Simulation summary

Task: estimate the PBE result for AlGa2InO6 [Cm, #8] (P = 12 GPa).
Answer: lattice parameter a 10.97 Å, lattice parameter b 3.011 Å, length of lattice vector c 6.459 Å, ρ 6.101 g cm⁻³, mean nearest-neighbor separation 1.896 Å and minimum distance from O to its nearest neighbors 1.801 Å

In the lab, Ca2NCl (R-3m) shows a = 3.666, c = 19.711 Å.
Task: estimate the PBEsol result for calcium nitride chloride (Ca2NCl) [R-3m, #166].
Answer: lattice parameter a 3.614 Å, length of lattice vector c 19.58 Å, ρ 2.916 g cm⁻³, mean nearest-neighbor separation 2.543 Å, minimum distance from Cl to its nearest neighbors 2.921 Å and maximum first-shell Cl–neighbour separation r_max 2.921 Å

Q: What does PBE+U give for CrCuNa2F7 [Imma, #74]?
A: The lattice parameter a is 7.239 Å, the lattice parameter b is 10.49 Å and the length of lattice vector c is 7.601 Å.

Q: What does PBEsol give for Al2Ga2Sb3P [P3m1, #156] ((0001) in-plane biaxial strain of -3%)?
A: The lattice parameter a is 4.080 Å, the length of lattice vector c is 14.08 Å, the ρ is 4.825 g cm⁻³, the mean nearest-neighbor separation is 2.505 Å, the minimum distance from Al to its nearest neighbors is 2.450 Å and the maximum first-shell Al–neighbour separation r_max is 2.672 Å.

Task: estimate the r²SCAN+D3(BJ) result for GaIn2SeS3 [P3m1, #156] (+1.5% [11-20] uniaxial strain).
Answer: lattice parameter a 3.931 Å, length of lattice vector c 12.75 Å, ρ 4.561 g cm⁻³, mean nearest-neighbor separation 2.455 Å, minimum distance from S to its nearest neighbors 2.299 Å and maximum first-shell S–neighbour separation r_max 2.722 Å

When NiGe (Pnma) is measured, a = 5.4, b = 3.45, c = 5.85 Å (powder, X-ray diffraction, on the paper's own axes).
Q: What does PBEsol give for orthorhombic nickel monogermanide [Pnma, #62] ((001) in-plane biaxial strain of -3.6%)?
A: The lattice parameter a is 5.107 Å, the lattice parameter b is 3.335 Å, the length of lattice vector c is 6.005 Å, the ρ is 8.529 g cm⁻³, the mean nearest-neighbor separation is 2.306 Å and the minimum distance from Ni to its nearest neighbors is 2.306 Å.

Q: What does PBEsol give for TaHf2ScO8 [I-4, #82] ((001) in-plane biaxial strain of +1%)?
A: The lattice parameter a is 5.059 Å, the length of lattice vector c is 10.22 Å, the ρ is 9.023 g cm⁻³, the mean nearest-neighbor separation is 2.010 Å, the minimum distance from Sc to its nearest neighbors is 2.095 Å and the maximum first-shell Sc–neighbour separation r_max is 2.095 Å.

Task: estimate the r²SCAN+D3(BJ) result for Ga4Te3Se [P3m1, #156].
Answer: lattice parameter a 3.997 Å, length of lattice vector c 16.72 Å, ρ 5.317 g cm⁻³, mean nearest-neighbor separation 2.521 Å, minimum distance from Se to its nearest neighbors 2.534 Å and maximum first-shell Se–neighbour separation r_max 2.534 Å